When TaSe2 (R-3m, No. 166) (-2.25% axial strain in the [11-20] direction) is calculated with r²SCAN+D3(BJ), the volume is 22.1 Å³/atom. Experiment gives unstrained TaSe2 (P63/mmc) a volume of 21.75 Å³/atom (diffraction). When MgZn3SeTe3 (R3m) is calculated with r2SCAN, the volume is 28.1 Å³/atom.